Calculated properties

NbIrCo (P6₃/mmc, No. 194), pressurized to 8 GPa
functional: PBEsol
theoretical VBM–CBM gap: 0.00 eV

HfTiCSb (P6̄m2, No. 187), at the lattice parameters of HfZrCSb
functional: HSE06
near-Fermi-level density of states (DOS, window half-width ≈ 0.2 eV): 0.511 states/eV per atom

BaYCuSe₃ (Cmcm, No. 63), -3% (001) biaxial strain
functional: PET-MAD-S 1.6 (machine-learned potential)
volume per atom: 24.8 Å^3/atom

Al₂Te₅ (Cmc2₁, No. 36), -1% (001) biaxial strain
functional: HSE06+D3
remark: without LO-TO splitting
highest phonon wavenumber at q = 0 (without LO–TO splitting): 395 cm^-1

Sc3AlO (P63/mmc)
functional: r²SCAN
heat of formation: -1.55 eV/atom

NbRu₂Fe (I4/mmm, No. 139)
functional: HSE06
remark: doubtful: the average over energy may be far from the value at the Fermi level itself, and can even change the other way
near-Fermi-level density of states (DOS, window half-width ≈ 0.4 eV): 0.181 states/eV per atom

RuNi₄ (R3̄m, No. 166)
functional: MACE-MPA-0 (machine-learned potential)
volume per atom: 11.7 Å^3/atom

TlPbI3 (I4/mcm)
functional: DD-r2SCANH
theoretical lowest direct bandgap: 2.681 eV
experiment: TlPbI3 (Cmcm): band gap = 2.3 eV

BaSrAl₄S₄Se₄ (C222, No. 21), pressurized to 4 GPa
functional: PBEsol
volume per atom: 23.2 Å^3/atom

CsScSe₂ (P3̄m1, No. 164)
functional: r²SCAN
volume per atom: 29.6 Å^3/atom

LaTaNi₂Ge₂ (P3̄m1, No. 164)
functional: MS0
near-Fermi-level density of states (DOS, window half-width ≈ 0.2 eV): 0.691 states/eV per atom

HfVC (Pmn2₁, No. 31)
functional: HSE06
theoretical VBM–CBM gap: 0.00 eV

Re₄S₅Se₃ (P3m1, No. 156)
functional: HSE06+D3(BJ)
heat of formation: -0.30 eV/atom

zirconium germanate (Cmmm, No. 65), -1.5% (010) biaxial strain
functional: rigid-ion Morse (force field)
volume per atom: 10.8 Å^3/atom
experiment: unstrained ZrGeO4 (I41/a): volume = 10.41 Å³/atom (diffraction)

PtPd₂Zn (Pmmm, No. 47), at the lattice parameters of PtPd₂Al
functional: HISS
near-Fermi-level density of states (DOS, window half-width ≈ 0.4 eV): 0.559 states/eV per atom

Ca₂SeF₂ (Fmmm, No. 69)
functional: r2SCAN+SOC
volume per atom: 17.5 Å^3/atom

alpha-copper indium diselenide, pressurized to 2 GPa
functional: r²SCAN
remark: without LO-TO splitting
highest phonon wavenumber at q = 0 (without LO–TO splitting): 222 cm^-1
experiment: CuInSe2 (I-42d) at ambient pressure: highest zone-centre phonon = 212 cm⁻¹ (unpolarised far-infrared reflectivity)

GaIn2AlN4 (I-4)
functional: PET-OMAD-S (machine-learned potential)
GH: 68.51 GPa
isotropic Young's modulus in the Voigt–Reuss–Hill (VRH) scheme: 179.7 GPa
stiffness matrix element C11: 213.5 GPa
stiffness matrix element C12: 136.0 GPa
stiffness matrix element C13: 131.2 GPa
stiffness matrix element C33: 204.1 GPa

Cs₂HfSe₃ (Cmcm, No. 63)
functional: r²SCAN
remark: doubtful
direction-averaged hole mass mh (harmonic mean): 0.541 m_0

Mg₄Pt₃AuGa₂ (C2, No. 5)
functional: PBEsol
polycrystalline longitudinal sound velocity: 4.114 km s⁻¹
aggregate shear-wave velocity VS: 2.126 km s⁻¹
elastic-constant Debye temperature TD: 272.5 K

BaAlGaSiSe₆ (P1, No. 1)
functional: r2SCAN+D3(BJ)-ATM
remark: doubtful: it includes the strain energy of another functional's geometry
heat of formation: -1.13 eV/atom

InMnGaF₆ (P312, No. 149), -3% (0001) biaxial strain
functional: PBEsol
magnetization M: 0.56 μB/atom

Ca₂GeAl (Cmcm, No. 63)
functional: PET-OMAD-S (machine-learned potential)
remark: without LO-TO splitting
highest phonon wavenumber at q = 0 (without LO–TO splitting): 329 cm^-1

ZrVW (P4/nmm, No. 129)
functional: PBEsol
resistivity ρ at 300 K: 44.1 μΩ-cm

LiYS₂ (I4₁/amd, No. 141), +1.6% (001) biaxial strain
functional: PBEsol
wavenumber of the lowest-lying optical phonon at the Brillouin zone centre (negative if imaginary): 103.9 cm^-1
orientationally averaged electronic relative permittivity εr,∞: 6.264
long-wavelength index of refraction (isotropic average): 2.503
birefringence n∥ − n⊥ relative to the optic axis: -0.034

Cs₂LiIrBr₆ (P3̄m1, No. 164)
functional: TM
remark: doubtful
direction-averaged hole mass mh (harmonic mean): 2.193 m_0

chalcopyrite zinc germanium arsenide, +3.6% (110) biaxial strain
functional: PET-OMat-S (machine-learned potential)
volume per atom: 24.9 Å^3/atom
experiment: unstrained ZnGeAs2 (I-42d): volume = 22.40 Å³/atom (diffraction)

HfZrCu (P4/nmm)
functional: PBEsol
near-Fermi-level density of states (DOS, window half-width ≈ 0.2 eV): 0.599 states/eV per atom
GH: 53.49 GPa
isotropic Young's modulus in the Voigt–Reuss–Hill (VRH) scheme: 140.4 GPa
stiffness matrix element C11: 200.2 GPa
stiffness matrix element C12: 72.49 GPa
stiffness matrix element C13: 102.3 GPa

V₂GaN (R3̄m, No. 166)
functional: PET-OMat-S (machine-learned potential)
volume per atom: 12.1 Å^3/atom

TiNi₂ (Cmcm, No. 63), uniaxially strained by +2% along [010], zero transverse strain
functional: PBEsol
wavenumber of the lowest-lying optical phonon at the Brillouin zone centre (negative if imaginary): 120.4 cm^-1

diniobium nitride (P4₂/mnm, No. 136)
functional: PBEsol+DMFT
maximum long-time d-shell magnetic moment in the paramagnetic phase: 0.041 μB
max. d-shell μ_inst: 1.680 μB
mass enhancement factor: 1.109

Li₂TlPO₄ (I4̄2m, No. 121)
functional: HISS+SOC
volume per atom: 12.4 Å^3/atom